r2SCAN meta-GGA gives AgCNS (C2/c) (at 8 GPa) (remark: without LO-TO splitting) an ω_max(Γ) of 2214 cm⁻¹. Measurements on AgCNS (C2/c) at ambient pressure find a highest zone-centre phonon of 2150 cm⁻¹ (powder, Raman).